Simulation summary

crystal & symmetry & system & experiment & method & remark & result \\
\hline
hexagonal CsRb3V4F12 & No. 194 & - & - & HSE & - & theoretical band gap 3.61 eV \\
GdIr3Sn2 & P6mm & - & - & r²SCAN & - & volume 20.0 Å³/atom \\
In5RhTe3O18 & C2 & - & - & r2SCAN+rVV10 & - & shear modulus 72 GPa; Young's modulus 191 GPa \\
rhombohedral CsAg4Sb2 & No. 166 & - & - & r2SCAN+rVV10 & - & formation energy -0.17 eV/atom \\
Rb17Na6InAl8F48 & Immm & - & - & HSE & - & theoretical band gap 5.45 eV \\
orthorhombic Co2IrPt & No. 51 & - & - & r²SCAN & - & largest atomic moment 2.20 μB; magnetisation 1.15 T; size of the spin polarisation at Fermi level 27 %; lead of parallel spins over the best other order 5 meV per magnetic atom \\
monoclinic Hf23Ti8MoO64 & No. 8 & - & - & HSE & - & theoretical band gap 2.94 eV \\
ScZrCu2As3 & R3m & - & - & r²SCAN & - & density 6.40 g/cm³; energy above competing phases 7 meV/atom; cohesive energy 4.59 eV/atom; states at Fermi level 0.15 per eV per atom \\
orthorhombic Ti2NbMo2ReRu & No. 62 & - & - & r²SCAN & - & density 10.25 g/cm³; energy above competing phases 16 meV/atom; cohesive energy 6.27 eV/atom; states at Fermi level 0.34 per eV per atom \\
chalcopyrite cadmium germanium arsenide & No. 122 & - & band gap 0.54 eV (298 K) & HSE & - & theoretical least direct gap 0.44 eV \\
hexagonal Nd7Pt3 & No. 186 & - & - & r²SCAN & - & density 9.14 g/cm³; energy above competing phases -4 meV/atom; states at Fermi level 1.09 per eV per atom \\
rhombohedral HfGeSe3 & No. 148 & (0001) facet & - & r2SCAN+rVV10 & - & surface energy 0.23 J/m2 \\
Sc5Zr5N4 & P-3m1 & - & - & r²SCAN & - & density 5.25 g/cm³; energy above competing phases 33 meV/atom; cohesive energy 6.07 eV/atom; states at Fermi level 0.47 per eV per atom \\
rhombohedral K2Ba3Mg2H12 & No. 166 & - & - & an estimate of Ce³⁺'s light (PBEsol ΔSCF and a learned potential's force constants) & - & estimated Stokes shift of Ce³⁺ 0.23 eV; estimated width of each of Ce³⁺'s two emission bands at 300 K 291 meV \\
cubic NaBaSnSbO6 & No. 216 & (210) facet & - & r²SCAN & may be polar & surface energy 1.48 J/m2 \\
triclinic Ba5IrO8 & No. 2 & - & - & r²SCAN & - & largest atomic moment 1.16 μB; magnetisation 0.00 T; lead of parallel spins over the best other order -12.3 meV per magnetic atom \\
triclinic Ca7BeNb8F48 & No. 1 & - & - & r²SCAN & - & volume 16.3 Å³/atom \\
rhombohedral GaTi4Se8I & No. 160 & - & - & r2SCAN+rVV10 & - & shear modulus 9 GPa; Young's modulus 24 GPa \\
orthorhombic CaScMg7Sn & No. 38 & - & - & r²SCAN & - & bulk modulus 41 GPa \\
hexagonal AgTa4S8 & No. 194 & - & - & r²SCAN & - & bulk modulus 59 GPa \\
cubic hafnium tungstate & - & - & - & GGA-PBEsol & - & formation energy -2.52 eV/atom \\
trigonal Nd6O7Se2 & No. 164 & (01-13) facet & - & r²SCAN & on (01−13), O next to Nd, H to Nd and O & barrier to splitting adsorbed H2O in r2SCAN 0.06 eV; transition-state energy for splitting H2O in r2SCAN -0.75 eV \\
CaPt5 & P6/mmm & - & - & r²SCAN & - & theoretical band gap 0.00 eV \\
Hf4Mn7Bi4 & P-3m1 & - & - & r²SCAN & - & shear modulus 30 GPa; Young's modulus 74 GPa \\